TaWMo2Ge4Si4 in Imm2 | PET-MAD-S 1.6 (machine-learned potential) | volume 14.4 Å³ per atom
ordered InSb0.75As0.25 in P-43m | RPBE+D3 | volume 34.3 Å³ per atom
ZnGa2Te4 in C2 | GGA-PBEsol | volume 29.6 Å³ per atom
rock-salt hafnium nitride in Fm-3m | GGA-PBE | volume 11.5 Å³ per atom [lab value: volume 11.53 Å³/atom (diffraction)]
Ag2Cr3Se4S2Te in P3 | MACE-MPA-0 (machine-learned potential) | volume 19.3 Å³ per atom
Ta2Mo2C3 in Cm | r²SCAN | volume 11.8 Å³ per atom
Y3InGa2N6 in Cm | r²SCAN | volume 12.7 Å³ per atom
YTaCl8 in P2 | PBE+D3(BJ) | volume 27.9 Å³ per atom